Computed values

trigonal NbTaC [P3m1]; DFT-r2SCAN; elastic stiffness c33 491.1 GPa; elastic stiffness c44 115.2 GPa; directionally averaged bare plasma frequency 3.373 eV; basal-plane Drude plasma energy ħω_p 3.244 eV; ωp ∥ c 3.617 eV; product of resistivity and electron mean free path, averaged over directions 24.02 10⁻¹⁶ Ω m²
rutile SnO2 [P42/mnm], -2% biaxial strain in the (001) plane; DFT-PBEsol; elastic stiffness c33 408.9 GPa; elastic stiffness c44 97.80 GPa; ΔE vs. the undeformed cell 9.608 meV atom⁻¹; average in-plane stress (tensile positive) -6.123 GPa; polycrystalline Poisson's ratio ν (Hill average) 0.321; vs experiment: unstrained SnO2 (P42/mnm): Poisson's ratio 0.29 (single crystal, Voigt-Reuss-Hill average of ultrasonic elastic constants); unstrained SnO2 (cassiterite (rutile structure), P42/mnm): C33 449.6 GPa (298 K), C44 103.1 GPa (298 K)
WC-type niobium nitride; DFT-PBEsol; elastic stiffness c33 811.2 GPa; elastic stiffness c44 234.6 GPa; polycrystalline Poisson's ratio ν (Hill average) 0.225; speed of sound (longitudinal, polycrystalline) 8.784 km/s; transverse wave speed cT in a polycrystalline solid 5.236 km/s; Debye temperature (elastic) 784.5 K; vs experiment: NbN (hexagonal epsilon-NbN, P63/mmc): Poisson's ratio 0.272 (ceramic, 300 K, ultrasonic interferometry), longitudinal speed of sound 8.77 km/s (ceramic, 300 K, ultrasonic interferometry), transverse speed of sound 4.91 km/s (ceramic, 300 K, ultrasonic interferometry); NbN (phase not stated): Debye temperature 309 K
ScGaN2 [R-3m], +0.5% biaxial strain in the (0001) plane; DFT-PBEsol; elastic stiffness c33 417.5 GPa; elastic stiffness c44 83.50 GPa; ΔE vs. the undeformed cell 0.775 meV atom⁻¹; average in-plane stress (tensile positive) 2.529 GPa; polycrystalline Poisson's ratio ν (Hill average) 0.294; speed of sound (longitudinal, polycrystalline) 7.783 km/s
hexagonal VTa2N3 [P-62m]; DFT-PBEsol; elastic stiffness c33 695.7 GPa; elastic stiffness c44 193.6 GPa; directionally averaged bare plasma frequency 2.939 eV; basal-plane Drude plasma energy ħω_p 2.917 eV; ωp ∥ c 2.981 eV; product of resistivity and electron mean free path, averaged over directions 25.14 10⁻¹⁶ Ω m²
tetragonal VTi2CN2 [I4mm]; DFT-PBEsol; elastic stiffness c33 629.2 GPa; elastic stiffness c44 181.0 GPa; directionally averaged bare plasma frequency 5.551 eV; basal-plane Drude plasma energy ħω_p 6.373 eV; ωp ∥ c 3.351 eV; product of resistivity and electron mean free path, averaged over directions 8.055 10⁻¹⁶ Ω m²
rhombohedral YOF [R-3m]; DFT-PBEsol; elastic stiffness c33 208.5 GPa; elastic stiffness c44 81.54 GPa; polycrystalline Poisson's ratio ν (Hill average) 0.296; speed of sound (longitudinal, polycrystalline) 6.643 km/s; transverse wave speed cT in a polycrystalline solid 3.573 km/s; Debye temperature (elastic) 506.6 K
Ga2AlN3 [I-4m2]; DFT-PBEsol; elastic stiffness c33 273.0 GPa; elastic stiffness c44 158.6 GPa; polycrystalline Poisson's ratio ν (Hill average) 0.263; Vickers hardness (empirical model) 16.50 GPa; speed of sound (longitudinal, polycrystalline) 8.076 km/s; transverse wave speed cT in a polycrystalline solid 4.580 km/s
tetragonal ordered Cd0.5Hg0.5S [P-4m2]; DFT-PBEsol; elastic stiffness c33 72.03 GPa; elastic stiffness c44 24.83 GPa; polycrystalline Poisson's ratio ν (Hill average) 0.375; speed of sound (longitudinal, polycrystalline) 3.652 km/s; transverse wave speed cT in a polycrystalline solid 1.633 km/s; Debye temperature (elastic) 187.2 K
trigonal AlGaBAs3 [P3m1]; DFT-PBEsol; elastic stiffness c33 196.2 GPa; elastic stiffness c44 43.71 GPa; polycrystalline Poisson's ratio ν (Hill average) 0.247; Vickers hardness (empirical model) 7.572 GPa; speed of sound (longitudinal, polycrystalline) 5.654 km/s; transverse wave speed cT in a polycrystalline solid 3.277 km/s
tetragonal Co2YSi2 [I4/mmm]; DFT-PBEsol; elastic stiffness c33 252.9 GPa; elastic stiffness c44 118.0 GPa; polycrystalline Poisson's ratio ν (Hill average) 0.238; speed of sound (longitudinal, polycrystalline) 6.910 km/s; transverse wave speed cT in a polycrystalline solid 4.054 km/s; Debye temperature (elastic) 552.3 K
trigonal ordered Mg0.5Zn0.5S0.5Se0.5 [P3m1], -0.5% isotropic strain within the (0001) plane; DFT-PBEsol; elastic stiffness c33 113.6 GPa; elastic stiffness c44 16.49 GPa; ΔE vs. the undeformed cell 0.526 meV atom⁻¹; average in-plane stress (tensile positive) -0.548 GPa; polycrystalline Poisson's ratio ν (Hill average) 0.346; speed of sound (longitudinal, polycrystalline) 4.894 km/s
gallium nitride, -1% isotropic strain within the (0001) plane; DFT-PBEsol; elastic stiffness c33 404.7 GPa; elastic stiffness c44 89.36 GPa; ΔE vs. the undeformed cell 3.710 meV atom⁻¹; polycrystalline Poisson's ratio ν (Hill average) 0.275; speed of sound (longitudinal, polycrystalline) 7.467 km/s; transverse wave speed cT in a polycrystalline solid 4.162 km/s; vs experiment: unstrained GaN (P63mc): C33 398 GPa (single crystal, 300 K), Poisson's ratio 0.18 (single crystal, 298 K), transverse speed of sound 4.44 km/s (from the single-crystal elastic constants); unstrained GaN (wurtzite, P63mc): C44 105 GPa (single crystal, bulk), longitudinal speed of sound 8 km/s
TiWAlC [P63mc]; DFT-PBEsol; elastic stiffness c33 333.1 GPa; elastic stiffness c44 149.9 GPa; polycrystalline Poisson's ratio ν (Hill average) 0.211; speed of sound (longitudinal, polycrystalline) 6.551 km/s; transverse wave speed cT in a polycrystalline solid 3.964 km/s; Debye temperature (elastic) 552.6 K
Cd2ZnTe3 [I-4m2]; DFT-PBEsol; elastic stiffness c33 58.61 GPa; elastic stiffness c44 22.79 GPa; polycrystalline Poisson's ratio ν (Hill average) 0.333; speed of sound (longitudinal, polycrystalline) 3.380 km/s; transverse wave speed cT in a polycrystalline solid 1.692 km/s; Debye temperature (elastic) 178.0 K
trigonal MoSi3C4 [P3m1]; DFT-PBEsol; elastic stiffness c33 511.8 GPa; elastic stiffness c44 108.4 GPa; polycrystalline Poisson's ratio ν (Hill average) 0.238; speed of sound (longitudinal, polycrystalline) 9.767 km/s; transverse wave speed cT in a polycrystalline solid 5.723 km/s; Debye temperature (elastic) 852.1 K
NiAs-type NiTe [P63/mmc]; DFT-PBEsol; elastic stiffness c33 176.8 GPa; elastic stiffness c44 31.81 GPa; directionally averaged bare plasma frequency 6.015 eV; basal-plane Drude plasma energy ħω_p 5.623 eV; ωp ∥ c 6.729 eV; product of resistivity and electron mean free path, averaged over directions 8.013 10⁻¹⁶ Ω m²
alpha-cristobalite silica [P4_12_12], at 3 GPa; DFT-PBEsol; elastic stiffness c33 53.87 GPa; elastic stiffness c44 67.72 GPa; polycrystalline Poisson's ratio ν (Hill average) -0.007; speed of sound (longitudinal, polycrystalline) 5.384 km/s; transverse wave speed cT in a polycrystalline solid 3.820 km/s; Debye temperature (elastic) 530.0 K; vs experiment: SiO2 (P43212) at ambient pressure: C33 42.4 GPa (Brillouin scattering), C44 67.2 GPa (Brillouin scattering); SiO2 (amorphous) at ambient pressure: longitudinal speed of sound 5.96 km/s (typical value for silica optical fibre); SiO2 (amorphous, fused quartz) at ambient pressure: transverse speed of sound 3758 m/s (298 K); SiO2 (low cristobalite, P41212) at ambient pressure: Poisson's ratio -0.166; SiO2 (α-cristobalite, P41212) at ambient pressure: Debye temperature 475 K (calorimetric, low-temperature limit, approximate)
rhombohedral GaBAs2 [R3m], +0.8% isotropic strain within the (0001) plane; DFT-PBEsol; elastic stiffness c33 220.4 GPa; elastic stiffness c44 58.51 GPa; ΔE vs. the undeformed cell 1.105 meV atom⁻¹; average in-plane stress (tensile positive) 1.573 GPa; polycrystalline Poisson's ratio ν (Hill average) 0.210; speed of sound (longitudinal, polycrystalline) 5.725 km/s
delafossite CuInO2 [R-3m]; DFT-PBE; elastic stiffness c33 302.6 GPa; elastic stiffness c44 18.23 GPa; polycrystalline Poisson's ratio ν (Hill average) 0.364; speed of sound (longitudinal, polycrystalline) 5.237 km/s; transverse wave speed cT in a polycrystalline solid 2.423 km/s; Debye temperature (elastic) 334.9 K
silver subfluoride (Ag2F) [P-3m1]; DFT-PBEsol; elastic stiffness c33 231.6 GPa; elastic stiffness c44 14.88 GPa; polycrystalline Poisson's ratio ν (Hill average) 0.397; speed of sound (longitudinal, polycrystalline) 3.888 km/s; transverse wave speed cT in a polycrystalline solid 1.606 km/s; Debye temperature (elastic) 222.8 K
Ti2ScN [P63/mmc]; DFT-PBEsol; elastic stiffness c33 229.0 GPa; elastic stiffness c44 47.06 GPa; polycrystalline Poisson's ratio ν (Hill average) 0.262; speed of sound (longitudinal, polycrystalline) 6.977 km/s; transverse wave speed cT in a polycrystalline solid 3.962 km/s; Debye temperature (elastic) 536.3 K
rhombohedral ScLiS2 [R-3m]; DFT-PBEsol; elastic stiffness c33 92.57 GPa; elastic stiffness c44 30.59 GPa; polycrystalline Poisson's ratio ν (Hill average) 0.226; speed of sound (longitudinal, polycrystalline) 6.361 km/s; transverse wave speed cT in a polycrystalline solid 3.785 km/s; Debye temperature (elastic) 482.7 K
tetragonal AlCuAu2 [I-4m2]; DFT-PBEsol; elastic stiffness c33 219.1 GPa; elastic stiffness c44 44.91 GPa; directionally averaged bare plasma frequency 6.491 eV; basal-plane Drude plasma energy ħω_p 6.973 eV; ωp ∥ c 5.398 eV; product of resistivity and electron mean free path, averaged over directions 12.07 10⁻¹⁶ Ω m²
trigonal GaAl2N3 [P-3m1]; DFT-PBEsol; elastic stiffness c33 619.1 GPa; elastic stiffness c44 165.6 GPa; polycrystalline Poisson's ratio ν (Hill average) 0.192; speed of sound (longitudinal, polycrystalline) 9.850 km/s; transverse wave speed cT in a polycrystalline solid 6.082 km/s; Debye temperature (elastic) 972.9 K
rhombohedral magnesium cyanamide [R-3m]; DFT-PBEsol; elastic stiffness c33 387.1 GPa; elastic stiffness c44 2.72 GPa; polycrystalline Poisson's ratio ν (Hill average) 0.387
trigonal Al2InN3 [P3m1]; DFT-PBEsol; elastic stiffness c33 380.1 GPa; elastic stiffness c44 68.63 GPa; polycrystalline Poisson's ratio ν (Hill average) 0.290; Vickers hardness (empirical model) 12.83 GPa; speed of sound (longitudinal, polycrystalline) 7.696 km/s; transverse wave speed cT in a polycrystalline solid 4.188 km/s
BaPd2P2 [I4/mmm]; DFT (LDA); elastic stiffness c33 169.8 GPa; elastic stiffness c44 68.30 GPa; polycrystalline Poisson's ratio ν (Hill average) 0.298; speed of sound (longitudinal, polycrystalline) 4.937 km/s; transverse wave speed cT in a polycrystalline solid 2.649 km/s; Debye temperature (elastic) 335.8 K
IrO2 [P42/mnm], at 12 GPa; DFT-PBEsol; elastic stiffness c33 760.7 GPa; elastic stiffness c44 108.0 GPa; polycrystalline Poisson's ratio ν (Hill average) 0.383
tetragonal AlBaGe [I4_1md]; DFT-PBEsol; elastic stiffness c33 114.3 GPa; elastic stiffness c44 36.28 GPa; polycrystalline Poisson's ratio ν (Hill average) 0.212; speed of sound (longitudinal, polycrystalline) 4.305 km/s; transverse wave speed cT in a polycrystalline solid 2.602 km/s; Debye temperature (elastic) 285.2 K
tetragonal Ru3NbTi2 [P4/mmm]; DFT-PBEsol; elastic stiffness c33 379.7 GPa; elastic stiffness c44 91.31 GPa; directionally averaged bare plasma frequency 4.135 eV; basal-plane Drude plasma energy ħω_p 4.631 eV; ωp ∥ c 2.900 eV; product of resistivity and electron mean free path, averaged over directions 13.79 10⁻¹⁶ Ω m²
NbMo3N4 [P-6m2]; DFT-PBEsol; elastic stiffness c33 781.9 GPa; elastic stiffness c44 252.4 GPa; polycrystalline Poisson's ratio ν (Hill average) 0.236; speed of sound (longitudinal, polycrystalline) 8.687 km/s; transverse wave speed cT in a polycrystalline solid 5.103 km/s; Debye temperature (elastic) 781.4 K